Calculated properties

Within DFT-PBEsol, Y₆Si₂PTe₃ (C2/m) (+1% equibiaxial strain in (001)) is found to have a V/N of 26 Å^3/atom.
1T-palladium diselenide (P-3m1) was studied in r2SCAN-L, where its V/N equals 21 Å^3/atom. In experiments on PdSe2 (Pbca), the volume is 21.20 Å³/atom (diffraction).
AsI2 (P-1) was studied in HSE06+D3(BJ), where its V/N equals 35 Å^3/atom.
Zn₅Cd₃Se₄Te₄ (R3m) (uniaxial strain ∥ [0001]: -0.75%) was studied in DFT-PBEsol, where its V/N equals 27 Å^3/atom.
ordered Sn₁.₅Si₁.₅Pb (P3m1) was studied in PBEsol+D3, where its V/N equals 30 Å^3/atom.
GaCd₂CuTe₄ (I-42m) was studied in DFT-r2SCAN, where its V/N equals 31 Å^3/atom.
Cu₃WTi₄ (P4/mmm) (-4.5% equibiaxial strain in (100)) was studied in DFT-r2SCAN, where its V/N equals 14 Å^3/atom.
Within PET-OMAD-S (machine-learned potential), GaAg₂ZnLa₄ (R3m) (R3m site ordering, fraction of unlike pairs = 25%) is found to have a V/N of 26 Å^3/atom.
Within r2SCAN+rVV10, CdSn₂Br₆ (P-31m) is found to have a V/N of 32 Å^3/atom.
Within DFT-r2SCAN, ordered In₀.₅Al₀.₅Te (Cm) is found to have a V/N of 33 Å^3/atom.
Within DFT-HSE06, Mg2NbN3 (C2/c) is found to have a V/N of 12 Å^3/atom.
C₂₈H₁₄S₂ (P-1) was studied in rVV10 (remark: doubtful: the cell isn't fully relaxed), where its V/N equals 10 Å^3/atom. Measurements on it find a volume of 10.58 Å³/atom (297 K, diffraction).
Within AM05, ferroelectric lithium tantalate (R3c) is found to have a V/N of 11 Å^3/atom. As measured, LiTaO3 (R3c) has a volume of 10.56 Å³/atom (diffraction).
ZrHf₂S₄Se₂ (P-3m1) was studied in SevenNet-0+D3(BJ) (machine-learned potential), where its V/N equals 22 Å^3/atom.
Within DFT-r2SCAN, RbReF6 (Fm-3m) is found to have a V/N of 26 Å^3/atom.
Within TPSS, Ba2ScBiO6 (R-3) is found to have a V/N of 15 Å^3/atom.
CsTaCl3 (P63/mmc) was studied in DFT-PBEsol, where its V/N equals 26 Å^3/atom.
Within vdW-DF-cx, Pb₄MgS₅ (R-3m) is found to have a V/N of 25 Å^3/atom.
Sn₄Cu₃Au (C2/m) was studied in PET-MAD-S 1.6 (machine-learned potential), where its V/N equals 20 Å^3/atom.
TiBi₂Cu₂O₄SeS (Cmcm) was studied in DFT-r2SCAN, where its V/N equals 15 Å^3/atom.
GaNbF₃ (Pm-3m) was studied in SCAN, where its V/N equals 16 Å^3/atom.
Within r2SCAN+SOC, Al₃AgHg₄ (P4/mmm) is found to have a V/N of 20 Å^3/atom.
Within SevenNet-0 (machine-learned potential), MoZnN₂ (P3m1) is found to have a V/N of 11 Å^3/atom.
Within DFT-PBEsol, TiCaN₂ (Pmmn) is found to have a V/N of 13 Å^3/atom. Experimentally, it has a volume of 13.41 Å³/atom (293 K, diffraction).
Within TM, UAl2 (Fd-3m) (+2% uniaxial strain along [001]) is found to have a V/N of 19 Å^3/atom.
Within DFT-PBEsol, Co₄RuMnSc₂C₂ (I4/mmm) is found to have a V/N of 11 Å^3/atom.
Al₂Cu₄Ni (R-3m) (uniaxial strain ∥ [11-20]: +0.8%) was studied in DFT-PBEsol, where its V/N equals 12 Å^3/atom.
Within AM05, MnNb₂ (I4/mmm) is found to have a V/N of 15 Å^3/atom.
Within DFT-HSE06, GaNi₂Eu (P6₃/mmc) is found to have a V/N of 19 Å^3/atom.
Within SG4, Cu2ZnSnS4 (I-4) (-3.6% uniaxial strain along [110]) is found to have a V/N of 19 Å^3/atom. Measurements on unstrained Cu2ZnSnS4 (I-4) find a volume of 20.02 Å³/atom (293 K, diffraction).
Zr3CN2 (P-6m2) was studied in DFT-PBEsol, where its V/N equals 12 Å^3/atom.
Within DFT-r2SCAN, AuNa₂K₃O₂Te (P-4m2) (-1% equibiaxial strain in (001)) is found to have a V/N of 26 Å^3/atom.